* cubic Mn₂FeAs (F4̄3m), under biaxial strain of +1% in the (110) plane: DFT-PBEsol density of states within about 0.2 eV of the Fermi level 0.779 states/eV per atom, mean Fermi velocity 1.658 10⁵ m/s, spin polarisation near the Fermi level 96.77 %, largest spin moment on one atom 2.645 μB, magnetocrystalline anisotropy (positive for an easy axis) 0.003 meV/atom, magnetocrystalline anisotropy per volume (positive for an easy axis) 0.048 MJ/m³
* CrCo2Zn3 (Cmmm): BEEF-vdW density of states within about 0.2 eV of the Fermi level 0.863 states/eV per atom, spin polarisation near the Fermi level -29.31 %, largest spin moment on one atom 2.527 μB
* hcp Al (P63/mmc): BEEF-vdW volume 16.4 Å³ per atom; vs experiment: Al (Fm-3m): volume = 16.41 Å³/atom (diffraction)
* orthorhombic Ag₂GaBSe₄ (Ama2): DFT-PBEsol formation energy -0.17 eV per atom
* Cs2KRbS6 (Cm): PBE0 computed band gap 3.27 eV
* monoclinic Sr₂BiNbO₆ (C2/m): SevenNet-0 (machine-learned potential) volume 15.2 Å³ per atom
* Ir3Si2 (P-3m1), +1% biaxial strain in the (0001) plane: LDA (VWN) computed band gap 0.00 eV
* trigonal lanthanum scandate (LaScO₃) (P3m1): DFT (r2SCAN) electron effective mass 1.03 electron masses
* monoclinic BaSr₂Zn₃O₆ (C2): hybrid DFT (HSE06) computed band gap 3.82 eV
* BiNbO4 (Cmc21): hybrid DFT (HSE06) computed smallest direct gap 3.991 eV; vs experiment: BiNbO4 (P-1): band gap = 3.36 eV (powder, diffuse reflectance)
* hexagonal La₃Ag₃Si₂Ge (P6̄2m): DFT (r2SCAN) volume 23.2 Å³ per atom
* C8H12S4 (P-1): r2SCAN+D3(BJ)-ATM volume 11.1 Å³ per atom
* orthorhombic TaWMo₄CuIr (Pmm2): r2SCAN+SOC computed band gap 0.00 eV
* trigonal Al₂B₆N₅P₃ (P3m1), uniaxially strained by +2% along [11̄00]: DFT (r2SCAN) lattice constant a 2.990 Å, lattice constant c 19.69 Å, density 3.117 g/cm³, mean distance to the nearest neighbour 1.702 Å, shortest distance from B to its first shell of neighbours 1.547 Å, longest distance from B to its first shell of neighbours 1.963 Å
* tetragonal Y₂FeAl₄Ge₂ (I4/mmm): DFT-PBEsol density of states within about 0.2 eV of the Fermi level 0.411 states/eV per atom
* monoclinic ordered Pb₂SnS₁.₅Se₁.₅ (Cm), under biaxial strain of -1.5% in the (100) plane: DFT (r2SCAN) volume 27.5 Å³ per atom
* Cu3AsSe4 (I-42m): DFT (r2SCAN) lattice constant a 5.567 Å, lattice constant c 11.06 Å, density 5.636 g/cm³, mean distance to the nearest neighbour 2.393 Å, shortest distance from Cu to its first shell of neighbours 2.381 Å, longest distance from Cu to its first shell of neighbours 2.406 Å; vs experiment: a = 5.57, c = 10.957 Å (tetragonal, sphalerite-like), density = 5.61 g/cm³
* trigonal ordered In₀.₃₇₅Ga₀.₆₂₅Se₀.₆₂₅S₀.₃₇₅ (P3m1), under biaxial strain of -1.5% in the (0001) plane: PET-OMat-S+D3(BJ) (machine-learned potential) volume 24.6 Å³ per atom
* tetragonal WMo₂Ni₂ (I4mm): DFT (LDA) density of states within about 0.2 eV of the Fermi level 0.369 states/eV per atom
* TiW3Co8 (P-4m2): HSE12 magnetic moment 1.63 μB per atom
* Ga2AlB2N5 (R3m), at 3 GPa: HSE06+BSE refractive index at 589 nm with excitons 2.303
* Hf5Se9Te (P3m1): SCAN computed band gap 0.00 eV
* L12 ZrIr₃: DFT (r2SCAN) density of states within about 0.2 eV of the Fermi level 0.658 states/eV per atom, mean Fermi velocity 5.239 10⁵ m/s, shear modulus (Hill average) 164.4 GPa, Young's modulus (Hill average) 415.0 GPa, elastic constant C11 440.1 GPa, elastic constant C12 216.3 GPa
* tetragonal Sc₂Rh₄TlAl (P4/mmm): hybrid DFT (HSE06) (remark: without LO-TO splitting) highest zone-center phonon 335 cm⁻¹